First-principles data

compound  space group  case  expt.  method  theoretical energy gap [eV]
As1 Ga3 P1 Sb1  Cm, #8  -  -  r2SCAN+D3(BJ)  0.89
Fe2 Li1 Tl1  P63/mmc, #194  -  -  DFT (PBE)  0.00
gallium monophosphide  R-3m, #166  at 4 GPa  GaP (phase not stated) at ambient pressure: band gap = 2.24 eV (indirect, approximate)  HSE06@PBE  1.38
Cs1 Lu1 O6 Sn2  Amm2, #38  at 1.5 GPa  -  r2SCAN meta-GGA  1.79
SnGe2C3  Cm  -  -  GLLB-SC  2.39
Hf1 O6 Pb1 Sr2  Fm-3m, #225  -  -  GW (G0W0 from PBE)  3.73
zinc-blende gallium mononitride  F-43m, #216  ε_biax = +1.5% in the (001) plane, all other strains zero  unstrained GaN (zincblende, F-43m): band gap = 3.3 eV (0 K, direct)  HSE06@PBE  2.48
ordered AlP0.5As0.5  P3m1, #156  ε_biax = -0.75% in the (0001) plane  -  MS2  1.63
GeSi2  P3m1  -  -  WC  0.45
In1 Mn2 Na1 Se4  I-42m, #121  -  -  HSE06 hybrid DFT  2.68
tellurium(II) bromide  P42/mnm, #136  at 1 GPa  -  r2SCAN+D4  0.99
ordered MgGe0.5Si0.5O3  R3, #146  ε_biax = +1% in the (0001) plane, all other strains zero  -  DFT (PBEsol)  4.33
cadmium(II) telluride  -  ε_biax = +2.4% in the (001) plane, all other strains zero  unstrained CdTe (F-43m): band gap = 1.45 eV (bulk)  DFT (PBE)  0.40
ordered Zr0.5Ti0.5O2  P2/c, #13  ε_biax = +2.4% in the (001) plane  unstrained Zr0.5Ti0.5O2 (alloy, Pbcn): band gap = 3.65 eV (diffuse reflectance at room temperature)  HSE06 hybrid DFT  4.08
Ba2TiRuO6  Amm2  +1.5% biaxial strain in the (001) plane  -  r2SCAN meta-GGA  0.00
tin(II) oxide  Pmn21, #31  uniaxially strained by -1% along [001]  unstrained SnO (P4/nmm): band gap = 0.7 eV  HSE06+D3(BJ)  2.01
niobium(IV) oxide  I41/amd, #141  -  NbO2 (I41/a): band gap = 0.88 eV  rev-vdW-DF2  0.00
ordered In0.5Al0.5As  Amm2, #38  lattice fixed to that of InAlSb2  -  TPSS  0.00
Bi2 Fe1 Ga1 O6  R3, #146  -  -  HSE06 hybrid DFT  3.19
ordered Ga0.5Al0.5N  P3m1, #156  ε_biax = -1.2% in the (0001) plane  -  HSE06@PBE  3.90
Li6F5Br  P2/m  at 2 GPa  -  HSE06@PBE  4.48
Hf1 O4 Sn1  Cmmm, #65  uniaxially strained by +1.2% along [001]  -  GW (G0W0 from PBE)  3.93
Li2SrTa2O7  I4/mmm  -  band gap = 3.9 eV (powder, diffuse reflectance)  GW (G0W0 from PBE)  3.65
ordered LiTa0.5Nb0.5O3  R-3, #148  -  -  revPBE  2.93
Hf1 N3 Zr2  P-3m1, #164  -  -  WC  0.00
nickelous chloride  -  sheet  -  HSE06 hybrid DFT  4.13
Cl5 Cs3 Zn1  I4/mcm, #140  lattice fixed to that of Rb3ZnCl5  -  HSE06@PBE  6.06
dimagnesium silicide  Fm-3m, #225  -  band gap = 0.78 eV (antifluorite, indirect, extrapolated to 0 K, electrical measurements)  PBE0  1.25
ordered YSc0.75Ga0.25N2  P2/m, #10  -  -  r2SCAN meta-GGA  0.65
S1 Se1 Zr1  -  sheet  -  DFT (PBEsol)  0.56
Hf1 O8 Sn3  P-4m2, #115  -  -  GW (G0W0 from PBE)  2.47
hafnium(IV) oxide  P42/nmc, #137  ε_biax = +1% in the (001) plane  unstrained HfO2 (amorphous): band gap = 5.7 eV (electron energy loss spectroscopy)  HSE06@PBE  6.38